Simulation summary

compound	symmetry	theory	average volume per atom [Å³ per atom]	experimental value
V₃Sb₂	C2/m, no. 12	r2SCAN+rVV10	18.3	-
YAlMoN₄	Cmcm, no. 63	DFT-r2SCAN	13.3	-
FrWCl₇	P1, no. 1	DFT-r2SCAN	34.0	-
Ta4Si3	P4/mbm	DFT-r2SCAN	15.5	-
VSi2B2O8	P-3	r2SCAN+U	9.8	-
CdZnSi₂As₄	I-4, no. 82	DFT-HSE06	22.8	-
Zr2Nb4Mn12Ga9C9	C2/m	DFT-r2SCAN	12.3	-
AlGeSe	P-3m1, no. 164	r2SCAN+rVV10	24.2	-
FeNiSi	Pnma	DFT-PBEsol	10.8	-
V₃W₅Cu₂	Pbcm, no. 57	DFT-r2SCAN	14.2	-
Ca₂Hf₇O₁₆	R-3, no. 148	DFT-r2SCAN	12.2	volume 12.21 Å³/atom (diffraction)
Bi₃InTe₆	C2/m, no. 12	r2SCAN+rVV10	36.0	-
Mo2Se5	P3	r2SCAN+rVV10	21.8	-
CaHfO	Pmmn, no. 59	DFT-r2SCAN	16.7	-
Cu₂RuO₅	Imma, no. 74	DFT-r2SCAN	12.6	-
SrLaAl	P6₃/mmc, no. 194	DFT-r2SCAN	33.5	-
LuCr2Mo5O12	R3	r2SCAN+U	11.6	-
Y₂Cu₂MgS₅	P2₁/c, no. 14	DFT-r2SCAN	19.1	-
Zr₃TaMo₂B₂CN₃	Amm2, no. 38	DFT-r2SCAN	11.3	-
Mn₃Te₄	Fd-3m, no. 227	DFT-r2SCAN	28.4	-
Na₂CaO₂	I-42d, no. 122	DFT-r2SCAN	16.1	-
RbBeNbO4	Pna21	DFT-r2SCAN	16.2	-
aluminium selenide (Al₂Se₃)	P2/m, no. 10	r2SCAN+rVV10	28.5	Al2Se3 (Cc): volume 24.63 Å³/atom (diffraction)
Fe2Al5Ge3	P1	DFT-r2SCAN	15.4	-
ErFeC	P4₂/mmc, no. 131	DFT-r2SCAN	15.4	-
Ba₂Ge	Pnma, no. 62	DFT-r2SCAN	39.5	-
Bi₂TeSe₆	Pnma, no. 62	r2SCAN+rVV10	28.6	-
Ca3Rh4Sn13	Pm-3n	DFT-r2SCAN	23.2	-
Ni₅O₈	R-3m, no. 166	r2SCAN+U	10.2	-
trivanadium heptoxide (V₃O₇)	P2₁/m, no. 11	r2SCAN+U+rVV10	13.7	-
Zn₃GeO₅	P2₁/c, no. 14	DFT-r2SCAN	12.0	-
Zr₉C₈Sb₂	P-6m2, no. 187	DFT-r2SCAN	15.4	-